[GGA-PBEsol] rhombohedral intermetallic Ni3Cu3Sn2 (R3m), at 20 GPa: calculated band gap = 0.0 eV
[r²SCAN] triclinic Al2Ga4P3As3 (P1), -1% [010] uniaxial strain: lattice constant a = 6.814 Å, lattice constant b = 6.748 Å, lattice constant c = 6.831 Å, density = 4.200 g/cm³, mean distance to the nearest neighbour = 2.383 Å, shortest distance from As to its first shell of neighbours = 2.418 Å
[MS2] tetragonal rubidium potassium mercury oxide (RbKHgO2) (I4mm), -1.2% [001] uniaxial strain: calculated band gap = 2.5 eV
[SevenNet-l3i5 (machine-learned potential)] SnSi5C4Ge2 (Cm): elastic Debye temperature = 482.9 K
[GGA-PBEsol] tetragonal barium lead titanium oxide (Ba2PbTi3O9) (P4/mmm): calculated smallest direct gap = 1.943 eV
[HSE06@PBE] orthorhombic ordered Sn0.75Ge0.25O2 (Immm): calculated smallest direct gap = 2.429 eV
[AM05] rhombohedral Ga2CS (R3m), +1% [0001] uniaxial strain: volume = 16 Å³ per atom
[GGA-PBE] cubic intermetallic AuPdPtSn (F-43m): formation energy = -0.2 eV per atom
[GGA-PBE] Zr2TiSiO8 (I-4): density = 5.086 g/cm³, mean distance to the nearest neighbour = 1.833 Å, lattice constant a = 4.890 Å, lattice constant c = 10.55 Å, mean distance from the Ti site to its 4 nearest neighbours = 1.861 Å
[WC] trigonal ordered Cd0.5Zn0.5Se (P3m1), (0001) biaxial strain, ε = +0.5%: calculated smallest direct gap = 0.783 eV; vs lab value: unstrained Cd0.5Zn0.5Se (alloy, F-43m): band gap 2.1 eV (experimental value quoted from Adachi's 2009 compilation)
[GGA-PBEsol] rhombohedral yttrium indium oxide (YIn3O6) (R3): density = 6.719 g/cm³, mean distance to the nearest neighbour = 2.137 Å, lattice constant a = 5.558 Å, lattice constant c = 14.67 Å, mean distance from the Y site to its 6 nearest neighbours = 2.271 Å
[GGA-PBE] tetragonal PbSnO2S (P4/mmm): calculated band gap = 0.0 eV
[DFT-LDA] Sn2SiGeSe8, two-dimensional structure, +4.8% in-plane biaxial strain: electron affinity = 6.0 eV
[PBE+D3(BJ)] monoclinic hafnium chloride (HfCl4) (P2/c): shortest distance from Cl to its first shell of neighbours = 2.308 Å, longest distance from Cl to its first shell of neighbours = 2.647 Å
[GGA-PBE] tetragonal intermetallic Ag6ZnIn (P4/mmm): lattice constant a = 4.174 Å, lattice constant c = 8.283 Å, density = 9.523 g/cm³, mean distance to the nearest neighbour = 2.896 Å, shortest distance from In to its first shell of neighbours = 2.951 Å, longest distance from In to its first shell of neighbours = 3.004 Å
[r²SCAN] Sr2NbTiO6 (P4/mmm), +4.5% biaxial strain in the (001) plane: volume = 13 Å³ per atom